First-principles data

We ran vdW-DF3-opt2 on Cu2CdGeSe3Te [Cm] (-0.5% uniaxial strain along [010]) and found that its mean atomic volume is 24.5 A^3/atom.
We ran GGA-PBEsol on ZrSiC2 [Pmn2_1] (on the lattice of TiSiC2) and found that its calculated min. direct gap is 0.446 eV.
We ran HSE on NiMoF6 [R-3] and found that its mean atomic volume is 13.6 A^3/atom.
When ordered MoSn1.5Ge0.5 [Fmm2] (on the lattice of Mo2Sn3Pb) is calculated with HSEsol, the DOS within ~0.2 eV of EF is 0.254 states/eV per atom.
When ordered Hf0.5Zr0.5TaSi [I4mm] is calculated with LDA (VWN), the DOS within ~0.2 eV of EF is 0.499 states/eV per atom.
We ran r²SCAN on ordered Ga0.4Al0.6N [Imm2] (at 10 GPa) (remark: without LO-TO splitting) and found that its highest optical phonon frequency at Γ is 828 1/cm.
When LaCuSi [P63/mmc] (-4.5% uniaxial strain along [11-20]) is calculated with GGA-PBEsol, the DOS within ~0.2 eV of EF is 0.779 states/eV per atom, the strain energy per atom is 14.57 meV per atom and the σ (uniaxial, tension positive) is -3.767 GPa.
When Sr2HfS4 [Pbam] is calculated with r²SCAN, the cell length a is 7.339 Å, the b is 11.94 Å, the c-axis length is 3.991 Å, the D_calc is 4.576 g/cm3 and the mean nearest-neighbor separation is 2.660 Å.
We ran rev-vdW-DF2 on AgCuIn2 [Amm2] (remark: doubtful: it includes the strain energy of another functional's geometry) and found that its ΔEf is 0.05 eV atom⁻¹.
When Cs2HgSiSe4 [I-42m] is calculated with HISS (remark: doubtful), the hole conductivity effective mass (directional harmonic mean) is 0.869 m0.
We ran GGA-PBEsol on Hf2WSb [P4/mmm] and found that its B0 is 154 GPa.
We ran r²SCAN on TiTaMoRu3 [P3m1] and found that its D_calc is 11.59 g/cm3, its mean nearest-neighbor separation is 2.624 Å, its cell length a is 4.362 Å, its c-axis length is 5.460 Å and its average distance from the Mo site to its 14 nearest neighbors is 2.871 Å.
We ran PBEsol0 on TaNSe [R-3m] and found that its calculated min. direct gap is 1.400 eV.
When rock-salt NaBr [Fm-3m] is calculated with r²SCAN, the mean atomic volume is 26.1 A^3/atom. As measured, NaBr (Fm-3m) has a volume of 26.65 Å³/atom (305 K, diffraction).
When TiMoAgAl [Pmmm] is calculated with r²SCAN, the room-temperature resistivity is 21.1 uOhm cm.
We ran rVV10 on ordered TiS0.5Se1.5 [Pm] (+3% uniaxial strain along [100]) and found that its longest Se–X distance (X = first-shell neighbor) is 2.606 Å and its average transverse strain is -0.276 %.
When MgNbVO2F8 [Cm] is calculated with HSE06+D3(BJ), the calculated band gap Eg is 4.79 eV.
When ZnLaSn [P4/nmm] is calculated with r²SCAN, the mean atomic volume is 26.2 A^3/atom.
When KHO [Cmc2_1] is calculated with r²SCAN+D3(BJ)+SOC, the calculated band gap Eg is 4.69 eV.
We ran HSE12+SOC on ordered In0.75Al0.25Sb0.25As0.75 [Pmm2] and found that its calculated band gap Eg is 0.81 eV.
We ran GFN1-xTB (tight binding) on ZrS3 [P21/m] (-1% uniaxial strain along [100]) (remark: doubtful: it relaxed to a cell whose proportions differ from the given one's by over 8%) and found that its lowest zone-center optical phonon frequency (negative if imaginary) is 78.26 1/cm.
When Rb2BaThSe4 [P2/m] is calculated with GGA-PBEsol (remark: doubtful), the hole conductivity effective mass (directional harmonic mean) is 0.873 m0.
We ran TPSSh on vanadium(V) sulfide [P2_1/m] (-0.5% biaxial strain in the (001) plane) and found that its calculated band gap Eg is 0.25 eV.
When ordered Ta0.5Nb1.5Sn [Amm2] is calculated with SCAN+rVV10, the DOS within ~0.2 eV of EF is 0.409 states/eV per atom.
We ran HISS+SOC on Bi3SbO2S4 [Cm] and found that its calculated min. direct gap is 1.641 eV.
When ZrSn3Te8 [R-3m] is calculated with LDA, the mean atomic volume is 30.5 A^3/atom.
We ran vdW-DF on TlBiCl6 [P312] and found that its ΔEf is -1.16 eV atom⁻¹.
We ran HSE on silver(I) selenate [Fddd] and found that its calculated band gap Eg is 2.00 eV.
When ordered AlP0.2As0.4Sb0.4 [Imm2] is calculated with r²SCAN, the hole conductivity effective mass (directional harmonic mean) is 0.352 m0.
When MgPbSSe [R3m] is calculated with ωB97X, the calculated min. direct gap is 5.740 eV.
We ran MACE-MPA-0 (machine-learned potential) on ordered Sr0.8Ba0.2Te [I4/mmm] and found that its polycrystalline shear modulus in the Voigt-Reuss-Hill approximation is 21.10 GPa, its isotropic Young's modulus in the Voigt–Reuss–Hill (VRH) scheme is 52.23 GPa, its elastic stiffness c11 is 59.53 GPa, its elastic stiffness c12 is 28.77 GPa, its elastic stiffness c13 is 11.08 GPa and its elastic stiffness c33 is 77.72 GPa.
We ran MS-PBEl on Y3AlSb4 [R3m] (remark: doubtful) and found that its hole conductivity effective mass (directional harmonic mean) is 0.366 m0.